{"compound": "TaV2S4Se2", "space_group": "P3m1", "method": "r2SCAN-L", "density of states within about 0.2 eV of the Fermi level [states/eV per atom]": 0.425, "spin polarisation near the Fermi level [%]": -34.26, "largest spin moment on one atom [μB]": 0.935}
{"compound": "titanium gallium carbide Ti2GaC", "space_group": "R3m, rhombohedral", "method": "r2SCAN+SOC", "density of states within about 0.2 eV of the Fermi level [states/eV per atom]": 0.294, "mean Fermi velocity [10⁵ m/s]": 4.807}
{"compound": "titanium vanadium oxide TiVO4", "space_group": "I4_1md, tetragonal", "system": "+2% axial strain in the [100] direction", "method": "PBEsol", "volume [Å³/atom]": 10}
{"compound": "C16H12N8Se2", "space_group": "P-1, triclinic", "system": "at a pressure of 3 GPa", "method": "SCAN0", "calculated smallest direct gap [eV]": 3.604}
{"compound": "SrNiPt3S5O3", "space_group": "Cm, monoclinic", "method": "BLYP", "density of states within about 0.4 eV of the Fermi level [states/eV per atom]": 0.329, "spin polarisation near the Fermi level [%]": 13.37, "largest spin moment on one atom [μB]": 1.231}
{"compound": "Bi2InS4I", "space_group": "C2/m, monoclinic", "system": "(001)-plane biaxial strain: -3%", "method": "PET-MAD-S 1.6 (machine-learned potential)", "volume [Å³/atom]": 26}
{"compound": "neptunium rhodium germanide NpRh2Ge2", "space_group": "I4/mmm, tetragonal", "system": "+3% axial strain in the [001] direction", "method": "r2SCAN", "volume [Å³/atom]": 18}
{"compound": "C2HgN2O2", "space_group": "Cmce, orthorhombic", "system": "at a pressure of 4.5 GPa", "method": "rev-vdW-DF2", "calculated band gap [eV]": 3.4, "measured": "C2HgN2O2 (Cmce) at ambient pressure: optical gap 4.4 eV (optical measurement)"}
{"compound": "zirconium monotelluride", "space_group": "P-6m2, hexagonal", "system": "-1.5% axial strain in the [1-100] direction", "method": "r2SCAN", "density of states within about 0.2 eV of the Fermi level [states/eV per atom]": 0.138, "energy relative to the unstrained cell [meV/atom]": 1.661, "uniaxial stress, positive in tension [GPa]": -1.498}
{"compound": "YHfFe2CGe2", "space_group": "Cm, monoclinic", "system": "at a pressure of 2.5 GPa", "method": "r2SCAN", "calculated band gap [eV]": 0.0}
{"compound": "Mg2Sc2Pd3Pt9 intermetallic", "space_group": "Cm, monoclinic", "system": "Cm configuration, 42% heteroatomic pairs", "method": "PET-OMAD-S (machine-learned potential)", "bulk modulus [GPa]": 198}
{"compound": "EuFe5 intermetallic", "space_group": "P6/mmm, hexagonal", "method": "PET-OMat-S (machine-learned potential)", "volume [Å³/atom]": 15}